DFT results

* cubic Ba4Te3Se [Pm-3m, #221], using the Ba4PoTe3 cell parameters: DFT-r2SCAN (remark: without LO-TO splitting) top optical phonon 96 cm-1
* La2Ru2GeSi [P4mm], at 2 GPa: PET-OMAD-S (machine-learned potential) lowest optical phonon at the zone centre (negative if imaginary) 89.47 cm⁻¹
* orthorhombic Al2Se2Te [Immm, #71]: HISS volume 23.5 Å³/atom
* orthorhombic V3C4 [Immm, #71]: r2SCAN+D3(BJ)-ATM (remark: doubtful: the cell's symmetry or starting geometry may have kept it from a lower structure) energy of formation 0.32 eV/atom
* Hg4ZnSe2Te3 [Imm2], +4.5% shear strain between [001] and [010]: HSEsol energy relative to the unstrained cell 4.667 meV/atom, shear stress 1.106 GPa
* rhombohedral AlCoF6 [R-3, #148]: DFT-HSE06 net moment 0.50 μB/atom
* CaSnCl4 [C2/m]: r2SCAN+rVV10 density 2.912 g/cm³, mean distance to the nearest neighbour 2.758 Å, lattice constant a 13.47 Å, lattice constant b 4.129 Å, lattice constant c 7.261 Å, β of the conventional cell 121.9 °
* trigonal MgCO3 [P321, #150], ε_[0001] = +2%, uniaxial: GW (G0W0@r2SCAN) calculated band gap 8.37 eV
* monoclinic Pb2GeSiO8 [C2/m, #12], using the Sn2GeSiO8 cell parameters: DFT-PBEsol (remark: doubtful: a control may not isolate what it is meant to, or may not be quite as described) lowest optical phonon at the zone centre (negative if imaginary) 65.06 cm⁻¹, mean electronic relative permittivity 5.662
* cubic RuAuZn2 [Fm-3m, #225]: DFT-r2SCAN density of states within about 0.2 eV of the Fermi level 0.373 states/eV per atom, mean Fermi velocity 5.730 10⁵ m/s, Drude plasma energy (mean over directions) 5.199 eV, resistivity times mean free path, ρλ (mean over directions) 12.36 10⁻¹⁶ Ω m²
* monoclinic ScNi2B2 [C2/c, #15]: DFT-PBEsol elastic Debye temperature 490.2 K
* orthorhombic HfZrB4 [Pmmm, #47]: DFT-r2SCAN density of states within about 0.2 eV of the Fermi level 0.090 states/eV per atom, Drude plasma energy (mean over directions) 4.661 eV, resistivity times mean free path, ρλ (mean over directions) 22.36 10⁻¹⁶ Ω m²
* tetragonal Fe2B [I4/mcm, #140]: r2SCAN+SOC net moment 1.54 μB/atom; vs observed: saturation moment per atom 1.28 μB (Al2Cu type, bulk magnetic measurements)
* rhombohedral InTe [R-3m, #166]: PBE0 calculated band gap 1.43 eV; vs observed: InTe (I4/mcm): band gap 0.22 eV (polycrystal, optical absorption)
* tetragonal Hf5NbPd2 [I4/mmm, #139]: DFT-PBEsol energy of formation -0.35 eV/atom
* monoclinic CsLiMgTe2 [C2/m, #12]: DFT-PBEsol mean electron mass 0.24 m_e
* rhombohedral Na4RaP2 [R-3m, #166]: N12-SX mean electron mass 0.14 m_e
* monoclinic Ca2SnGeSe4 [P2/m, #10]: DFT (LDA) lowest optical phonon at the zone centre (negative if imaginary) 41.90 cm⁻¹
* tetragonal Fr2WOCl5 [I4mm, #107], under biaxial strain of +1% in the (001) plane: DFT-HSE06 (remark: doubtful: the average over energy may be far from the value at the Fermi level itself, and can even change the other way) density of states within about 0.2 eV of the Fermi level 0.524 states/eV per atom
* monoclinic MgGe2I6 [C2/m, #12]: vdW-DF-C09 hole mass (harmonic mean over directions) 0.948 m_e
* rhombohedral Nb2CoIr3 [R-3m, #166]: MS-PBEl density of states within about 0.2 eV of the Fermi level 1.251 states/eV per atom, spin polarisation near the Fermi level -19.19 %, largest spin moment on one atom 1.196 μB
* AgScS2 [P3m1]: DD-RSH-CAM calculated band gap 2.88 eV
* Y4RuNi [I422]: DFT-HSE06 density of states within about 0.4 eV of the Fermi level 0.881 states/eV per atom, highest zone-centre vibration of the computed cell 181.2 cm⁻¹
* cubic RuCuZn2 [Fm-3m, #225]: WC density of states within about 0.2 eV of the Fermi level 0.298 states/eV per atom, mean Fermi velocity 6.233 10⁵ m/s
* rhombohedral TiFe3CoAu [R3m, #160]: DFT-r2SCAN (remark: doubtful) density of states within about 0.4 eV of the Fermi level 0.690 states/eV per atom, spin polarisation near the Fermi level -52.56 %, highest zone-centre vibration of the computed cell 367.3 cm⁻¹, largest spin moment on one atom 2.735 μB, energy of mixing from TiCo4Au and TiFe4Au in the F-43m structure -26.58 meV/atom
* hexagonal AgAlO2 [P63/mmc, #194]: DFT-HSE06 calculated smallest direct gap 4.207 eV
* trigonal In2GaN3 [P-3m1, #164], (0001) in-plane biaxial strain of +2%, no out-of-plane cell relaxation: DFT-PBEsol (remark: doubtful: the gap is so narrow that the bands may be crossed or inverted) calculated band gap 0.10 eV
* trigonal Pt3S2Se2Te2 [P3m1, #156]: HSE06+D3(BJ) (remark: doubtful: it relaxed to a cell whose proportions differ from the given one's by over 8%) volume 19.4 Å³/atom
* tetragonal LuCoPO [P4/nmm, #129], under biaxial strain of +1.5% in the (001) plane: DFT (LDA) net moment 0.10 μB/atom
* KTaO3 [Pm-3m], -2.4% uniaxial strain along [001]: DFT-r2SCAN density 7.124 g/cm³, mean distance to the nearest neighbour 2.139 Å, shortest distance from Ta to its first shell of neighbours 1.947 Å, longest distance from Ta to its first shell of neighbours 2.003 Å, mean transverse strain 0.381 %; vs observed: unstrained KTaO3 (cubic perovskite, Pm-3m): density 7.022 g/cm³ (calculated from crystal structure)
* orthorhombic Zr3InN [Pmmm, #47]: DFT-PBEsol longitudinal speed of sound in a polycrystal 5.172 km/s, transverse speed of sound in a polycrystal 2.674 km/s, elastic Debye temperature 338.9 K
* L12-ordered Au3Cu: DFT-HSE06 lowest optical phonon at the zone centre (negative if imaginary) 85.21 cm⁻¹